First-principles data

Compound	Space group	System	Functional	Remark	Result	measured
GaLiAsI (112̄0)	#160	thickness t = 12.4 Å	HSE06@PBE	-	calculated bandgap 1.73 eV	-
ZnPd₂La (101̄0)	#194	thickness t = 3.8 Å	PBE	doubtful: it includes the strain energy of another functional's geometry	surface energy γ 1.35 J/m^2	-
rock-salt ZrC	-	-	PET-OMAD-S (machine-learned potential)	-	bulk modulus K 230 GPa	bulk modulus 223.1 GPa
Mg₂Au₃	#164	neutral Au on the Mg site, 30-atom supercell, Mg-rich conditions	MACE-MPA-0 (machine-learned potential)	-	formation energy E_f 1.50 eV	-
fluorite-type CoSi₂	-	-	WC	-	electronic density of states near the Fermi level (within about 0.2 eV) 0.350 states/eV per atom; mean carrier speed at the Fermi energy 7.352 10⁵ m/s	-
RhIrO4	Cmmm	(010) surface, 6.4 Å film	PBE	-	vacuum work function 6.24 eV	-
Pb₅Se₄Te	#166	-	LDA	doubtful: the gap is so narrow that the bands may be inverted	harmonic mean of the directional hole effective masses 0.087 mₑ	-
MoSSe	#8	two-dimensional structure, 1 layer thick	LDA	-	calculated direct band gap 1.668 eV	-
AgSi₄ (100)	#69	thickness t = 7.4 Å	vdW-DF-cx	doubtful: it includes the strain energy of another functional's geometry	surface energy γ 0.59 J/m^2	-
CdZnLi₂P₂	#115	-	WC	-	formation energy -0.48 eV per atom	-
Si₃GeO₈	#1	-	HSE06@PBE	-	calculated max. energy gap near EF 6.713 eV; calculated E_gap (HOMO-LUMO) 6.713 eV	-
SiGe (0001)	#194	12.8 Å film with H-terminated surfaces	PBEsol	-	z_max − z_min of the non-H nuclei in the slab 10.30 Å; closest contact distance among atoms other than hydrogen 2.342 Å	-
GeSSe	#156	neutral S on the Se site (site 1 of 2), vs. pure elements, 24 atoms/cell	LAK	doubtful: it includes the strain energy of another functional's geometry	formation energy E_f -0.48 eV	-
orthorhombic MgSiN₂	-	substitutional Ga on the Si site, on 1 of 8 sublattice sites	PBE+D3	doubtful: the moment doesn't fit the electron count, so bands are partly filled on this k-mesh	calculated max. energy gap near EF 3.854 eV; calculated E_gap (HOMO-LUMO) 0.000 eV	undoped MgSiN2 (Pna21): band gap 5.6 eV (X-ray emission and absorption)
SiSSe	#156	two-dimensional structure, 5-layer stack	r2SCAN+rVV10	doubtful	EA 6.17 eV	-
Al₃Co	#123	substitutional Au on the Co site, on 1 of 8 sublattice sites	r2SCAN+rVV10	-	electronic density of states near the Fermi level (within about 0.4 eV) 0.421 states/eV per atom	-
NiCoFe₂	#139	-	PBE	-	a 3.652 Å; lattice constant c 6.814 Å; mass per unit volume 8.381 g/cm³; avg. NN distance rNN 2.497 Å; minimum nearest-neighbour distance 2.497 Å	-
MoWS₃Se	#156	neutral Mo monovacancy, 24-atom supercell	HSE06	-	calculated E_gap (HOMO-LUMO) 0.130 eV; largest local magnetic moment (spin contribution) 0.000 μB	-
W₂As₂IBr	#6	-	r2SCAN+D3(BJ)	-	volume per atom 22.3 Å3/atom	-
BiMn (101̄0)	#194	thickness t = 3.7 Å	PBEsol	-	vacuum work function 4.12 eV	-
WSSe	#164	two-dimensional structure, 2-layer stack	r2SCAN+D3(BJ)	-	E_vac − E_VBM 4.73 eV	-
Mo₃S₄Se₂	-	two-dimensional structure	PBE0@PBE	-	calculated max. energy gap near EF 2.742 eV; calculated E_gap (HOMO-LUMO) 2.742 eV	-
SnCdGe₂Te₂	#160	neutral Te monovacancy (next to 3 Sn), vs. pure elements, 24 atoms/cell	PBE+D3(BJ)	-	formation energy E_f 0.95 eV	-
NbTiZrN₃ (010)	#44	thickness t = 4.4 Å	PBEsol	-	vacuum work function 2.79 eV	-
AlInTi₆C₂	#123	-	PBEsol	-	electronic density of states near the Fermi level (within about 0.4 eV) 0.665 states/eV per atom	-
IrO2	P42/mnm	-	PET-OMat-S (machine-learned potential)	-	volume per atom 11.0 Å3/atom	volume 10.68 Å³/atom (diffraction)
HgSe (101̄0)	#154	thickness t = 12.4 Å	SCAN	doubtful: it includes the strain energy of another functional's geometry	surface energy γ 0.27 J/m^2	-
GeSe2	-	(110) film, about 7 Å thick, with S for the outermost Se	LDA	-	vacuum work function 4.92 eV	-
GaAs	#156	substitutional Mn on the Ga site, on 1 of 18 sublattice sites	PBE	-	total spin magnetic moment of the cell 4 μB; largest local magnetic moment (spin contribution) 3.638 μB	-
WGe₂ (110)	#139	thickness t = 9.4 Å	LDA	-	electronic density of states near the Fermi level (within about 0.2 eV) 0.647 states/eV per atom	-
Ga₄Se₃S	#156	substitutional Hg on the Ga site (site 2 of 8), x_Hg = 12.5%	LDA	-	calculated E_gap (HOMO-LUMO) 0.000 eV	-
Cr₂MgO₄	#141	substitutional Zn on the Mg site, on 1 of 4 sublattice sites	PBEsol	-	total spin magnetic moment of the cell 0.000 μB; largest local magnetic moment (spin contribution) 2.308 μB	-